{"formula": "Ga2InN3", "sg": "P6_3mc", "xc": "PET-OMat-S (machine-learned potential)", "heat of formation [eV atom⁻¹]": -0.27}
{"formula": "Y3Si6N11", "sg": "P4bm", "xc": "PBE+rVV10L", "remark": "doubtful: it includes the strain energy of another functional's geometry", "heat of formation [eV atom⁻¹]": -1.40}
{"formula": "TaTiS2Se2", "sg": "C2/m", "xc": "MACE-MPA-0 (machine-learned potential)", "remark": "doubtful: it includes the strain energy of another functional's geometry", "heat of formation [eV atom⁻¹]": -1.05}
{"formula": "SrSnO3", "sg": "P6_3mc", "xc": "r2SCAN+rVV10", "heat of formation [eV atom⁻¹]": -2.28}
{"formula": "Na3ScF2Cl4", "sg": "I4/mmm", "xc": "PBE", "heat of formation [eV atom⁻¹]": -2.30}
{"formula": "SrAu5", "sg": "P6/mmm", "xc": "r2SCAN+D3(BJ)", "heat of formation [eV atom⁻¹]": -0.47}
{"formula": "Ge2In2Te5", "sg": "P-3m1", "xc": "LDA", "remark": "doubtful: it includes the strain energy of another functional's geometry", "heat of formation [eV atom⁻¹]": -0.15}
{"formula": "BiSb3Se2Te4", "sg": "Imm2", "xc": "PET-MAD-S 1.6 (machine-learned potential)", "heat of formation [eV atom⁻¹]": -0.02}
{"formula": "Hf2Ta3C5", "sg": "R-3m", "xc": "LDA", "remark": "doubtful: it includes the strain energy of another functional's geometry", "heat of formation [eV atom⁻¹]": -0.92}
{"formula": "NaSr2SiCl", "sg": "P4mm", "xc": "r2SCAN+D3(BJ)", "remark": "doubtful: it includes the strain energy of another functional's geometry", "heat of formation [eV atom⁻¹]": -0.86}
{"formula": "GaScAl2N4", "sg": "R-3m", "xc": "PBEsol", "heat of formation [eV atom⁻¹]": -1.21}
{"formula": "B2CTe", "sg": "P3m1", "xc": "MACE-MPA-0 (machine-learned potential)", "remark": "doubtful: it includes the strain energy of another functional's geometry", "heat of formation [eV atom⁻¹]": 0.73}
{"formula": "Eu2CrMnBi4", "sg": "Imm2", "xc": "PBE", "heat of formation [eV atom⁻¹]": -0.32}
{"formula": "Eu2SrNi6As6", "sg": "Immm", "xc": "PBE+U", "heat of formation [eV atom⁻¹]": -0.68}
{"formula": "GdHfF7", "sg": "P2_1", "xc": "PBE+U", "heat of formation [eV atom⁻¹]": -4.31}
{"formula": "HfZrRuN3", "sg": "P-3m1", "xc": "revPBE", "remark": "doubtful: it includes the strain energy of another functional's geometry", "heat of formation [eV atom⁻¹]": -0.84}
{"formula": "ordered SnZrS0.5Se3.5", "sg": "P3m1", "xc": "PBEsol", "remark": "doubtful: it includes the strain energy of another functional's geometry", "heat of formation [eV atom⁻¹]": -0.83}
{"formula": "AlBAs2", "sg": "C2/m", "xc": "LDA", "remark": "doubtful: it relaxed to a cell whose proportions differ from the given one's by over 8%", "heat of formation [eV atom⁻¹]": 0.12}
{"formula": "Ca2TiSiO6", "sg": "P4/mmm", "xc": "PBEsol", "remark": "doubtful: it includes the strain energy of another functional's geometry", "heat of formation [eV atom⁻¹]": -3.11}
{"formula": "Cs2PbSnCl6", "sg": "P4/mmm", "xc": "SCAN", "remark": "doubtful: it includes the strain energy of another functional's geometry", "heat of formation [eV atom⁻¹]": -1.68}
{"formula": "Li2Bi", "sg": "Fd-3m", "xc": "PET-OMat-S (machine-learned potential)", "heat of formation [eV atom⁻¹]": -0.20}
{"formula": "ErPtCu4", "sg": "F-43m", "xc": "LDA", "heat of formation [eV atom⁻¹]": -0.35}
{"formula": "HfZrNbSe6", "case": "sheet", "xc": "LDA", "remark": "doubtful: it includes the strain energy of another functional's geometry", "heat of formation [eV atom⁻¹]": -1.07}
{"formula": "PdSn4", "sg": "Ccce", "measured": "formation enthalpy -135 kJ/mol", "xc": "vdW-DF-C09", "heat of formation [eV atom⁻¹]": -0.27}
{"formula": "ordered Hf0.5Zr0.5O2", "sg": "I4_1/a", "xc": "r2SCAN", "heat of formation [eV atom⁻¹]": -3.74}
{"formula": "TiWNi2Si4", "sg": "P2/m", "xc": "MACE-MPA-0 (machine-learned potential)", "heat of formation [eV atom⁻¹]": -0.35}
{"formula": "Nb6Ni16Si7", "sg": "Fm-3m", "xc": "PBE", "heat of formation [eV atom⁻¹]": -0.59}
{"formula": "Cd3H4O5", "sg": "P-3m1", "xc": "rev-vdW-DF2", "heat of formation [eV atom⁻¹]": -1.10}
{"formula": "YSc2InN4", "sg": "P2/m", "xc": "WC", "remark": "doubtful: it includes the strain energy of another functional's geometry", "heat of formation [eV atom⁻¹]": -1.44}
{"formula": "Lu2Fe12P7", "sg": "P-6", "xc": "PBE", "heat of formation [eV atom⁻¹]": -0.74}
{"formula": "Ag2Hg", "sg": "P6/mmm", "xc": "PET-OMAD-S (machine-learned potential)", "heat of formation [eV atom⁻¹]": 0.08}
{"formula": "PdPTe", "sg": "Cm", "xc": "LDA", "heat of formation [eV atom⁻¹]": -0.21}